Ta₅Ru₃ (space group P4/mmm), Sc_Ta center (site 3 of 3), 1/20 substitution by DFT-PBEsol → substitution energy -0.6 eV
ScPtAgIn (space group F4̄3m), (110) facet, film thickness 11.6 Å by hybrid DFT (HSE06) → theoretical band gap 0.0 eV
ScTaO₄ (space group P2₁/c), N_O center (next to 1 Sc and 2 Ta), 1/24 substitution by vdW-DF → net spin moment of the cell 1 μB, largest spin moment on one atom 0.733 μB
Co2AlSi, (110) film, about 8 Å thick (on the ordered crystal's own axes), with In for the outermost Al by DFT-PBEsol → magnetic moment 0.1 μB per atom
Ir8Pt (space group I4/mmm), (101) surface, 13.9 Å film by hybrid DFT (HSE06) (remark: doubtful: it includes the strain energy of another functional's geometry) → surface energy 3.1 J/m²
CrI3, Ti substituting for Cr in a sheet, 1 in 8 by HISS (remark: doubtful) → theoretical widest gap near the Fermi level 2.304 eV
Rb₂VCl₄Br₂ (space group I4/mmm), (101) facet, film thickness 11.5 Å by hybrid DFT (HSE06) → largest spin moment on one atom 1.006 μB
Sc₇Rh₂Se₂ (space group Imm2), (010) facet, film thickness 14.0 Å by DFT (r2SCAN) → density of states within about 0.2 eV of the Fermi level 0.870 states/eV per atom
alpha-W by BLYP → volume 17 Å³ per atom; vs experiment: volume 15.85 Å³/atom (diffraction)
Cu₄In₃AlSe₈ (space group P1), Sn_In center (site 3 of 3), 1/6 substitution by hybrid DFT (HSE06) → theoretical gap between filled and empty levels 0.000 eV
La₃Pd (space group Cmcm) by DFT (LDA) → density of states within about 0.4 eV of the Fermi level 1.383 states/eV per atom
ZrTiMoPd (space group F-43m), (110) surface, 4.5 Å film by hybrid DFT (HSE06) → theoretical band gap 0.0 eV
Zr₂S₃ (space group P3̄1c), neutral Xeᵢ center, in the sulfur-rich limit, using a cell of 40 atoms by optPBE-vdW (remark: doubtful: it includes the strain energy of another functional's geometry) → formation energy 5.7 eV
Ti4MoC5 (space group R-3m) by hybrid DFT (HSE06) → formation energy -0.8 eV per atom
double perovskite Ba₂CoWO₆ by DFT (r2SCAN) → volume 13 Å³ per atom; vs experiment: volume 13.30 Å³/atom (diffraction)
HfCoPt₂ (space group I4/mmm), (100) facet, film thickness 7.8 Å by DFT (r2SCAN) → magnetic moment 0.4 μB per atom
Co₃CuAl₂ (space group P4mm), neutral V_Al center (next to 4 Al, 9 Co and 1 Cu), 24-atom supercell by HISS → density of states within about 0.4 eV of the Fermi level 0.233 states/eV per atom, spin polarisation near the Fermi level -4.56 %, net spin moment of the cell 19.79 μB, largest spin moment on one atom 1.836 μB
BiAlF₆ (space group R3̄) by r2SCAN+D3(BJ)-ATM → theoretical widest gap near the Fermi level 6.092 eV, theoretical gap between filled and empty levels 6.092 eV
HfZr₂MoC₄ (space group R3m), neutral V_Hf center, 32-atom supercell by r2SCAN-L → density of states within about 0.4 eV of the Fermi level 0.368 states/eV per atom
Li₂CuSn₂, film with its surfaces parallel to the (001) planes, about 10 Å thick, with indium in place of the outermost lithium by HISS → work function 4.4 eV
MnCuGa (space group P6̄2m), (101̄0) facet, film thickness 8.1 Å by r2SCAN+rVV10 → magnetic moment 1.3 μB per atom
LaPtAs (space group I4₁md), (110) facet, film thickness 4.5 Å by r2SCAN+SOC → work function 3.4 eV
Li₄SnPbI₈ (space group P1̄) by DFT (r2SCAN) (remark: doubtful: it includes the strain energy of another functional's geometry) → formation energy -1.2 eV per atom
HfTi4C5 (space group I4/mmm), (110) surface, 4.4 Å film by DFT-PBEsol → work function 3.8 eV